Volume, by material and method

### Co3Fe4(PO4)6 (P-1)
| source | value | notes |
|---|---|---|
| expt. | 11.00 Å³/atom | diffraction |
| r²SCAN+U | 11.07 Å³/atom | calculated |

### C9H7FO4 (P-1)
| source | value | notes |
|---|---|---|
| expt. | 10.56 Å³/atom | 296 K, diffraction |
| r²SCAN+rVV10 | 9.43 Å³/atom | calculated |

### C38H40Cl6N6O2S2 (P-1)
| source | value | notes |
|---|---|---|
| expt. | 11.05 Å³/atom | 173 K, diffraction |
| PET-OMAD-S+D3(BJ) (machine-learned potential) | 10.32 Å³/atom | calculated |
| rVV10 | 10.58 Å³/atom | calculated |

### Rb2KScF6 (I4/m)
| source | value | notes |
|---|---|---|
| expt. | 18.27 Å³/atom | 240 K, diffraction |
| DFT (PBE) | 19.15 Å³/atom | calculated |
| SevenNet-l3i5 (machine-learned potential) | 19.1 Å³/atom | calculated |
| DFT (PBEsol) | 17.99 Å³/atom | calculated |
| DFT-LDA | 16.66 Å³/atom | calculated |
| r2SCAN meta-GGA | 18.15 Å³/atom | calculated |